With HSE, we obtain for the point defect Cl_Se in NpOSe (P4/nmm) (1-in-8 replacement) (remark: doubtful) a DOS near E_F (about ±0.4 eV) of 0.208 states/eV per atom and a spin polarisation near the Fermi level of 98.63 %.
With r2SCAN+D3(BJ), we obtain for ordered InP0.5Sb0.5 (P-3m1) a mean atomic volume of 23.9 Å^3/atom.
With HSE, we obtain for the neutral point defect Vac_S (site 2 of 3) in MnGa2S3Te (P1) (35 atoms per supercell) a calculated largest E_g near the Fermi energy of 2.347 eV, a calculated energy separation between the highest filled and lowest empty states of 2.347 eV, a net spin magnetisation per cell of 25 μB and a largest on-site spin moment of 4.489 μB.
Calculations on the neutral point defect Vac_In (site 3 of 6) in In6AlP6Sb (R3m) (42 atoms per supercell) with r²SCAN (remark: doubtful: the moment doesn't fit the electron count, so bands are partly filled on this k-mesh) yield a net spin magnetisation per cell of 0.556 μB and a largest on-site spin moment of 0.054 μB.
With GGA-PBEsol, we obtain for the neutral point defect Vac_Sb (site 3 of 3) in a sheet of BiSb3SeTe5 (20 atoms per supercell) a thickness d from the bottommost to the topmost atom of 7.420 Å, an average outward breathing displacement of the defect's nearest neighbours of -0.474 Å and a maximum host-atom displacement of 2.392 Å.
With GGA-PBEsol, we obtain for L10 FeNi (P4/mmm) (remark: doubtful) a spin polarisation near the Fermi level of -23.47 %.
Calculations on scandium niobate (C2/m) with GGA-PBEsol yield a calculated E_g of 3.26 eV. Measurements on ScNbO4 (monoclinic wolframite-type, P2/c) find a band gap of 4.8 eV (powder, UV-vis diffuse reflectance).
With r²SCAN, we obtain for the (010) face of TiAl5 (C2/m) (4.3 Å thick) a vacuum work function of 4.20 eV.
With GGA-PBEsol, we obtain for HfZrSbAs (P-6m2) a DOS near E_F (about ±0.2 eV) of 0.255 states/eV per atom, an arithmetic mean of the Voigt and Reuss shear moduli of 62.65 GPa, an isotropic Young's modulus in the Voigt–Reuss–Hill (VRH) scheme of 160.1 GPa, a C11 of 166.8 GPa, a C12 of 85.44 GPa and a C13 of 97.68 GPa.
With r²SCAN, we obtain for the (110) face of Ca5Mg (P4/mmm) (11.1 Å thick) a vacuum work function of 2.89 eV.
With optPBE-vdW, we obtain for the (11-20) face of Ga4AlAs4Sb (R3m) (8.1 Å thick) an ionization potential (IP) of 5.10 eV.
Calculations on the (100) face of BaSiTe3 (P-1) (16.9 Å thick) with SCAN+rVV10 yield a CBM depth below vacuum of 3.44 eV.
With DFT-LDA, we obtain for a slab cut parallel to the (001) plane of NiCuTe (ca. 12 Å thick, in the ordered crystal's own setting, outermost Cu sites occupied by Fe) a vacuum work function of 4.08 eV.
Calculations on a vanadium dopant on a Hf site in HfTiMoSi6 (P2) (1-in-4 replacement) with r²SCAN yield a lattice parameter along the a axis of 4.722 Å, a unit cell dimension b of 6.533 Å, a cell length c of 4.732 Å, a ⟨d⟩ from the doped site to its 10 NNs of 2.619 Å and a relative change in volume per atom of -2.041 %.
Calculations on the point defect W_V (site 1 of 2) in TiTaV2O6 (R3) (1-in-8 replacement) with optB86b-vdW yield a DOS near E_F (about ±0.4 eV) of 0.528 states/eV per atom, a spin polarisation near the Fermi level of 27.18 %, a net spin magnetisation per cell of 16.37 μB and a largest on-site spin moment of 2.059 μB.
With GGA-PBEsol, we obtain for the (110) face of TlCuZrSe3 (Cmcm) (11.0 Å thick) an ionization potential (IP) of 5.10 eV.
With WC, we obtain for VWO4 (I41md) (remark: doubtful: it includes the strain energy of another functional's geometry) a formation enthalpy of -2.33 eV per atom.
With GAM, we obtain for the (001) face of Mn3IrSi (P2_13) (12.5 Å thick) a DOS near E_F (about ±0.2 eV) of 0.856 states/eV per atom, a spin polarisation near the Fermi level of -20.83 % and a largest on-site spin moment of 4.024 μB.
With SOGGA, we obtain for RbNa2H3 (Immm) (remark: doubtful: it includes the strain energy of another functional's geometry) a formation enthalpy of -0.16 eV per atom.
Calculations on the (10-10) face of WTiC2 (P31m) (14.8 Å thick) with TM yield a DOS near E_F (about ±0.2 eV) of 0.415 states/eV per atom.
Calculations on Pt11Al5 (P2/m) with r²SCAN yield a lattice parameter along the a axis of 5.471 Å, a unit cell dimension b of 3.912 Å and a cell length c of 10.95 Å.
Calculations on S substituting for N in HfTi3C2N2 (R-3m) (1 in 8) with r²SCAN yield a DOS near E_F (about ±0.4 eV) of 0.314 states/eV per atom.
Calculations on a slab cut parallel to the (001) plane of ZrTi3Nb3 (ca. 15 Å thick, in the ordered crystal's own setting, outermost Zr sites occupied by Hf) with GGA-PBEsol yield a calculated E_g of 0.00 eV.
Calculations on BaPb2Zr3O9 (C2) with SevenNet-l3i5 (machine-learned potential) yield a formation enthalpy of -2.69 eV per atom.